First-principles data

1. bromoform (CHBr<sub>3</sub>) in P6<sub>3</sub>, #173: HSE06+D3(BJ) (remark: doubtful) hole effective mass (harmonic mean over directions) 4.386 m_0
2. Pd2SeS3 in P21, -2.4% biaxial strain in the (001) plane: rVV10 ΔE vs. the undeformed cell 8.739 meV/atom, mean in-plane stress (negative in compression) -3.091 GPa
3. D022 trinickel aluminide: HSE03 average volume per atom 11.0 Å³ per atom
4. V<sub>2</sub>W<sub>2</sub>S<sub>7</sub>Te in P3m1, #156, with the lattice vectors of Nb<sub>2</sub>W<sub>2</sub>S<sub>7</sub>Te: r²SCAN+D3(BJ) total magnetic moment per atom 0.16 Bohr magnetons per atom
5. Na<sub>4</sub>SnPb<sub>3</sub>Br<sub>12</sub> in I4/m, #87: TM computed min. direct gap 1.837 eV
6. Ni<sub>3</sub>Si (trinickel silicide) in Fm-3m, #225: PBEsol+DMFT largest local d moment surviving at long times in the paramagnet 0.104 μ_B, largest instantaneous d-shell magnetic moment 0.995 μ_B, QP mass enhancement 1.405
7. Ba<sub>2</sub>MgAgAl<sub>4</sub> in C2/m, #12, uniaxial strain ε = +1.6% along [010]: PET-OMat-S (machine-learned potential) ΔE vs. the undeformed cell 1.064 meV/atom, uniaxial tensile stress (negative in compression) 0.763 GPa
8. FeIr<sub>4</sub>In<sub>3</sub> in P4/mmm, #123, +2.4% (001) biaxial strain: DFT-HSE06 total magnetic moment per atom 0.61 Bohr magnetons per atom
9. PtCoNi in P3m1, #156: DFT-r2SCAN total magnetic moment per atom 0.98 Bohr magnetons per atom
10. BaSr<sub>2</sub>RuSb<sub>2</sub>O<sub>6</sub> in P3m1, #156: LAK density of electronic states g(E) within roughly 0.4 eV on either side of the Fermi level 0.291 states/eV per atom
11. C<sub>10</sub>H<sub>9</sub>N<sub>3</sub> in P-1, #2, at 0.5 GPa: HSE06+D3 unit cell dimension a 7.676 Å, unit-cell parameter b 7.864 Å, cell parameter along the c axis 8.186 Å, density ρ 1.346 g/cm³, average nearest-neighbour interatomic distance 1.150 Å, distance from nitrogen to the closest atom in its first coordination shell 1.157 Å [lab value: C10H9N3 (P-1): a = 8.008, b = 8.161, c = 8.197 Å (single crystal, 200 K, single-crystal X-ray diffraction, on the paper's own axes)]
12. PdAgBr<sub>6</sub> in C2/m, #12: r²SCAN+D3(BJ) average volume per atom 28.5 Å³ per atom
13. ZrVSi in P-62m: DFT-r2SCAN density ρ 5.667 g/cm³, average nearest-neighbour interatomic distance 2.628 Å, unit cell dimension a 6.981 Å, cell parameter along the c axis 3.546 Å, mean distance d<sub>avg</sub> of the 12 nearest atoms from the V site 2.880 Å
14. Ti<sub>6</sub>Mo<sub>7</sub> in R-3m, #166: MACE-MPA-0 (machine-learned potential) polycrystalline shear modulus in the Voigt-Reuss-Hill approximation 39.35 GPa, Hill-averaged Young's modulus 109.2 GPa, C<sub>11</sub> 240.4 GPa, C<sub>12</sub> 156.2 GPa, C<sub>13</sub> 109.3 GPa, C<sub>33</sub> 230.3 GPa
15. C<sub>2</sub>H<sub>6</sub>Se<sub>2</sub> in P2<sub>1</sub>2<sub>1</sub>2<sub>1</sub>, #19: HSE06+D3(BJ) (remark: doubtful) electron effective mass m* 1.26 m_0
16. In<sub>2</sub>AgAu<sub>3</sub>Sn<sub>3</sub> in P3m1, #156, +2.25% [11-20]/[0001] shear strain: r²SCAN+SOC computed band gap 0.00 eV
17. FeNb<sub>2</sub>S<sub>6</sub> in Cm, #8, uniaxial ε_[010] = +1.6%, ε<sub>⊥</sub> = 0: HSE06+D3 (remark: doubtful) electron effective mass m* 0.99 m_0
18. LaO<sub>2</sub> in P4<sub>2</sub>/mnm, #136: RPA@r²SCAN (remark: doubtful: a missing or small moment may come from starting with too little spin, or none) energy per atom referenced to the C2/m structure 530.4 meV/atom
19. chalcopyrite cadmium germanium phosphide, +0.8% (110) biaxial strain: DFT-HSE06 out-of-plane strain ε<sub>⊥</sub> for the (110) orientation -0.518 %
20. ZnGeAs2 in R3m: DFT-HSE06 computed band gap 0.00 eV [lab value: ZnGeAs2 (chalcopyrite, I-42d): band gap 1.15 eV (300 K)]
21. HfTiMo<sub>2</sub>N<sub>2</sub> in Pm, #6: WC computed band gap 0.00 eV
22. MgLa2SiSe6 in R-3: DFT-PBEsol average volume per atom 23.6 Å³ per atom
23. Mg5ZnS2Te4 in P3m1: DFT-PBEsol (remark: without LO-TO splitting) ω<sub>max</sub>(Γ) 368 1/cm
24. In<sub>2</sub>Ga<sub>5</sub>As<sub>6</sub>Sb in R3m, #160: DFT-r2SCAN average volume per atom 25.3 Å³ per atom